Computed values

We ran PET-OMAD-S (machine-learned potential) on MoIr (space group Pnma) (-1% uniaxial strain along [001]) and found that its cell volume per atom is 14 A^3/atom. Measurements on unstrained MoIr (Pmma) find a volume of 14.64 Å³/atom (diffraction).
When orthorhombic Ti<sub>2</sub>Al (space group Cmcm, No. 63) is calculated with DFT (PBEsol), the density of states within about 0.2 eV of the Fermi energy is 0.931 states/eV per atom, the isotropic shear modulus μ (Hill approximation) is 68.59 GPa, the Hill Young's modulus E<sub>H</sub> is 172.9 GPa, the Poisson's ratio (Hill) is 0.260, the speed of sound (longitudinal, polycrystalline) is 7.091 km/s and the polycrystalline transverse sound velocity is 4.038 km/s.
We ran DFT-LDA on cubic IrRuZnGa (space group F-43m, No. 216) and found that its density of states within about 0.2 eV of the Fermi energy is 0.947 states/eV per atom and its average band velocity magnitude at E<sub>F</sub> is 4.296 10⁵ m/s.
When Ti2NbTe4 (space group C2/m) (+2.25% biaxial strain in the (001) plane) is calculated with DFT (r2SCAN), the theoretical band gap is 0.0 eV.
When rhombohedral lutetium sulfide (Lu<sub>2</sub>S<sub>3</sub>) (space group R-3m, No. 166) (+2% (0001) biaxial strain, out-of-plane dimension fixed) is calculated with MACE-MPA-0+D3(BJ) (machine-learned potential), the E(ε) − E(0) is 6.990 meV per atom and the average in-plane stress (σ<sub>xx</sub> + σ<sub>yy</sub>)/2 (tensile > 0) is 2.209 GPa.
We ran hybrid DFT (HSE06) on tetragonal Ba<sub>2</sub>AgCu<sub>4</sub>Sb<sub>3</sub> (space group P-4m2, No. 115) (remark: doubtful) and found that its density of states within about 0.2 eV of the Fermi energy is 0.201 states/eV per atom.
We ran DFT (PBEsol) on tetragonal LiCa<sub>4</sub>TaNb<sub>2</sub>O<sub>12</sub> (space group I4/mmm, No. 139) and found that its cell volume per atom is 12 A^3/atom.
We ran rev-vdW-DF2 on rhombohedral ferrous chloride (FeCl<sub>2</sub>) (space group R-3m, No. 166) and found that its ρ is 3.451 g cm⁻³, its mean NN distance is 2.449 Å, its a-axis lattice constant is 3.471 Å, its lattice constant c is 17.54 Å and its average distance from the Fe site to its 6 nearest neighbors is 2.449 Å. When it is measured, the density is 3.16 g/cm³ (lawrencite, specific gravity) and a = 3.578, c = 17.52 Å (lawrencite).
When ScAgHfSe4 (space group Imma) is calculated with optB88-vdW, the theoretical band gap is 0.3 eV.
When monoclinic ordered Hf<sub>0.8</sub>Zr<sub>0.2</sub>S<sub>2</sub> (space group C2/m, No. 12) ([010], [001] shear strain component = +4.5%) is calculated with DFT-LDA, the hole conductivity effective mass (directional harmonic mean) is 0.742 m0.
We ran DFT (r2SCAN) on trigonal Mo<sub>3</sub>MnIn<sub>2</sub>C<sub>2</sub> (space group P3m1, No. 156) and found that its cell volume per atom is 14 A^3/atom.
We ran GLLB-SC on triclinic C<sub>6</sub>H<sub>16</sub>O<sub>14</sub> (space group P-1, No. 2) (pressure: 2 GPa) and found that its theoretical minimum direct energy gap is 8.703 eV.
We ran DFT (PBEsol) on trigonal Fe<sub>5</sub>Pb (space group P-3m1, No. 164) and found that its formation energy from the elements is 0.2 eV atom⁻¹.
When chalcopyrite CuGaS2 (space group I-42d) is calculated with SCAN0, the theoretical minimum direct energy gap is 3.075 eV. Experimentally, it has a band gap of 2.44 eV (chalcopyrite).
When tetragonal ordered AlP<sub>0.4</sub>As<sub>0.6</sub> (space group I-4m2, No. 119) (pressure: 1 GPa) is calculated with RS-DDH, the median optical transition energy is 5.581 eV.
When rhombohedral MgCu<sub>4</sub>P<sub>2</sub> (space group R-3m, No. 166) (-2% uniaxial strain parallel to [11-20]) is calculated with DFT (PBEsol), the density of states within about 0.2 eV of the Fermi energy is 0.154 states/eV per atom, the E(ε) − E(0) is 1.079 meV per atom and the uniaxial stress (tension positive) is -0.673 GPa.
When Ba4Ti3O10 (space group I4/mmm) (on the lattice of Ba4Ge3O10) is calculated with DFT (r2SCAN), the hole conductivity effective mass (directional harmonic mean) is 1.636 m0.
We ran SCAN+rVV10 on Au2CdGeS3Te (space group Cm) and found that its density of states within about 0.2 eV of the Fermi energy is 0.026 states/eV per atom.
We ran DFT-LDA on tetragonal NbAu (space group P4/mmm, No. 123) (biaxial ε<sub>∥</sub> = +2%, (001) plane) and found that its density of states within about 0.2 eV of the Fermi energy is 0.786 states/eV per atom, its average band velocity magnitude at E<sub>F</sub> is 5.459 10⁵ m/s, its E(ε) − E(0) is 6.160 meV per atom and its average in-plane stress (σ<sub>xx</sub> + σ<sub>yy</sub>)/2 (tensile > 0) is 2.804 GPa.
We ran hybrid DFT (HSE06) on monoclinic CaMgAl<sub>2</sub>O<sub>5</sub> (space group Cm, No. 8) and found that its absorption edge at α = 10 μm⁻¹ is 6.775 eV, its reflectivity R(λ = 589 nm) is 7.737 %, its refractive index at a wavelength of 589 nm is 1.771, its imaginary refractive index (589 nm) is 0.000, its refractive index at a wavelength of 193 nm is 2.043 and its imaginary refractive index (193 nm) is 0.122.
We ran DFT (PBEsol) on orthorhombic Zr<sub>3</sub>Pt<sub>4</sub>Ge<sub>4</sub> (space group Immm, No. 71) and found that its formation energy from the elements is -0.9 eV atom⁻¹.
We ran DFT (r2SCAN) on K3Tl2Br5 (space group I4/mmm) and found that its formation energy from the elements is -1.7 eV atom⁻¹.
When rhombohedral AgTePSe (space group R3m, No. 160) is calculated with PET-MAD-S 1.6 (machine-learned potential), the formation energy from the elements is 0.1 eV atom⁻¹.
When In2O6BrCl (space group R3m) is calculated with DFT (r2SCAN), the formation energy from the elements is -0.2 eV atom⁻¹.
When SrZrTeO6 (space group P312) (at 9 GPa) is calculated with DFT (PBEsol), the theoretical band gap is 2.8 eV.
When rhombohedral tungsten diboride (WB<sub>2</sub>) (space group R-3m, No. 166) is calculated with rMS-RPBEl, the density of states within about 0.2 eV of the Fermi energy is 0.297 states/eV per atom.
When orthorhombic ordered K<sub>0.2</sub>Na<sub>0.8</sub>I (space group Immm, No. 71) is calculated with AM05, the cell volume per atom is 37 A^3/atom.
We ran DFT (PBEsol) on trigonal Mg<sub>2</sub>CdZnS<sub>4</sub> (space group P3m1, No. 156) and found that its hole conductivity effective mass (directional harmonic mean) is 0.536 m0, its isotropic shear modulus μ (Hill approximation) is 20.24 GPa, its Hill Young's modulus E<sub>H</sub> is 54.84 GPa, its C<sub>11</sub> is 91.04 GPa and its C<sub>12</sub> is 51.14 GPa.
When trigonal Ni<sub>3</sub>CuIn<sub>2</sub> (space group P3m1, No. 156) (at the lattice parameters of Au<sub>3</sub>CuIn<sub>2</sub>) is calculated with DFT (PBEsol) (remark: doubtful: a control may not isolate what it is meant to, or may not be quite as described), the density of states within about 0.2 eV of the Fermi energy is 1.181 states/eV per atom, the near-E<sub>F</sub> spin polarization is -19.72 % and the maximum site-projected spin moment is 0.156 Bohr magnetons.
When rhombohedral ordered Sc<sub>0.25</sub>Al<sub>0.75</sub>N (space group R3m, No. 160) (biaxial ε<sub>∥</sub> = -2.25%, (11-20) plane) is calculated with hybrid DFT (HSE06), the cell volume per atom is 11 A^3/atom.
When SrMg2Pt4Si4 (space group I-42m) (at 5 GPa) is calculated with hybrid DFT (HSE06), the density of states within about 0.4 eV of the Fermi energy is 0.224 states/eV per atom.
When La4PtO8 (space group Cmmm) is calculated with PET-OMAD-S (machine-learned potential) (remark: without LO-TO splitting), the ω<sub>max</sub>(Γ) is 654 cm-1.